{"compound": "LiCa2Mg2AlN4", "space_group": "P-1", "method": "r2SCAN", "K0 [GPa]": 109}
{"compound": "S4 Sc8 Se3", "space_group": "#12", "method": "r2SCAN", "enthalpy of formation [eV atom⁻¹]": -1.83}
{"compound": "Ta-Fe-Co compound TaFeCo", "space_group": "#74", "system": "(001) facet", "method": "r2SCAN", "specific surface energy [J/m2]": 2.91}
{"compound": "rubidium mercury thallium telluride Rb7Hg4TlTe4", "space_group": "#215", "method": "r2SCAN+rVV10", "enthalpy of formation [eV atom⁻¹]": -0.81}
{"compound": "bismuth antimonide Bi3Sb", "space_group": "#166", "method": "r2SCAN+D4", "enthalpy of formation [eV atom⁻¹]": 0.00}
{"compound": "Hf-Cu-Au compound Hf5CuAu3", "space_group": "#107", "method": "r2SCAN", "remark": "the magnetic order is undecided", "net magnetic moment μ [Bohr magnetons per atom]": 0.00}
{"compound": "NaC2H", "space_group": "Pbcm", "method": "r2SCAN+rVV10", "net magnetic moment μ [Bohr magnetons per atom]": 0.00}
{"compound": "BaSr4Be2TiN6", "space_group": "P4/nmm", "method": "a learned potential, on slabs that it relaxed and DFT didn't", "area-weighted surface energy of the Wulff shape (MLIP-relaxed slabs, no DFT relaxation) [J/m2]": 0.75, "percentage area of the dominant form in the equilibrium habit, from slabs optimised with a machine-learned interatomic potential and not DFT [%]": 46, "Wulff shape flatness (MLIP-relaxed slabs, no DFT relaxation)": 1.72, "elongation of the equilibrium crystal shape from slabs relaxed with a machine-learned potential rather than DFT": 1, "sphericity of the equilibrium crystal shape from slabs relaxed with a machine-learning potential rather than DFT": 0.82}
{"compound": "yttrium copper scandium sulfide YCu2ScS4", "space_group": "#6", "method": "DD-r2SCANH with spin-orbit coupling", "calculated bandgap [eV]": 1.90}
{"compound": "nickel germanide NiGe", "space_group": "#221", "method": "r2SCAN", "cell volume per atom [Å³/atom]": 12.7, "measured": "NiGe (Pnma): volume 13.40 Å³/atom (diffraction)"}
{"compound": "Al7 Li1 N6 O2", "space_group": "#10", "method": "r2SCAN", "rigidity modulus [GPa]": 99, "E [GPa]": 249}
{"compound": "Al4 C1 N3 Ti8", "space_group": "#164", "system": "(01-12) facet", "method": "r2SCAN", "workfunction [eV]": 3.84}
{"compound": "O14 P2 Te3", "space_group": "#166", "method": "HSE06", "calculated minimum direct energy gap [eV]": 2.70}
{"compound": "Ga1 Gd1 Hf3 N3 Y1", "space_group": "#12", "system": "(101) facet", "method": "r2SCAN", "specific surface energy [J/m2]": 2.01}
{"compound": "Ge2 Sb4 Te3", "space_group": "#164", "method": "r2SCAN+D4", "cell volume per atom [Å³/atom]": 28.7}
{"compound": "Hf2GeTeS4", "space_group": "P3m1", "method": "HSE06", "net magnetic moment μ [Bohr magnetons per atom]": 0.00}
{"compound": "Li3Ta8Ir8Al3Sn5", "space_group": "Pmm2", "method": "r2SCAN", "K0 [GPa]": 195}
{"compound": "lanthanum magnesium silicide La2MgSi2", "space_group": "#65", "method": "r2SCAN", "rigidity modulus [GPa]": 41, "E [GPa]": 99}
{"compound": "W3SbSe5", "space_group": "Pm", "method": "r2SCAN+rVV10", "enthalpy of formation [eV atom⁻¹]": -0.38}
{"compound": "O7 Si2 W1", "space_group": "#94", "method": "r2SCAN", "net magnetic moment μ [Bohr magnetons per atom]": 0.00}
{"compound": "rhombohedral BiFeO3", "space_group": "#161", "system": "(01-12) facet", "method": "r2SCAN", "specific surface energy [J/m2]": 0.69}
{"compound": "Hf8 P1 S7 Si8", "space_group": "#99", "method": "r2SCAN", "K0 [GPa]": 143}
{"compound": "yttrium sulfide Y3S4", "space_group": "#139", "method": "r2SCAN", "enthalpy of formation [eV atom⁻¹]": -2.35}
{"compound": "aluminum fluoride Al3F11", "space_group": "#12", "method": "r2SCAN", "calculated density [g/cc]": 3.17, "decomposition energy (negative if stable) [meV/atom]": 11, "cohesive energy per atom [eV atom⁻¹]": 4.76}